First-principles data

C54 TiGe2 (space group Fddd) | PET-OMat-S (machine-learned potential) | volume 16.2 Å³ per atom; vs observed: volume 15.97 Å³/atom (diffraction)
4H hexagonal silver, uniaxial strain ε = +2.4% along [11-20] | GFN1-xTB (tight binding) | volume 19.0 Å³ per atom; vs observed: unstrained Ag (P63/mmc): volume 18.04 Å³/atom (diffraction)
YCuOTe (space group P4/nmm, #129) | r2SCAN+D3(BJ)-ATM | volume 18.3 Å³ per atom
TaRhGe (space group F-43m) | MS-PBEl | volume 17.4 Å³ per atom
MgYSn2 (space group P4/mmm, #123) | LDA | volume 23.4 Å³ per atom
Ti4Pt4PbSi3 (space group I-42m) | PET-OMAD-S (machine-learned potential) | volume 17.5 Å³ per atom
In2Al2As3Sb (space group R3m, #160) | PET-MAD-S 1.6 (machine-learned potential) | volume 27.0 Å³ per atom
LiZrIrSn (space group F-43m, #216) | mBEEF | volume 16.4 Å³ per atom
Ba3SrCaO5 (space group Cm) | HSE | volume 18.9 Å³ per atom
CrB-type niobium monoboride | AM05 | volume 11.2 Å³ per atom; vs observed: volume 11.39 Å³/atom (diffraction)
KSrMgIn (space group F-43m, #216) | BEEF-vdW | volume 38.0 Å³ per atom
MgSbSe2I (space group C2/m, #12), uniaxial strain ε = -0.8% along [100] | r²SCAN | volume 28.3 Å³ per atom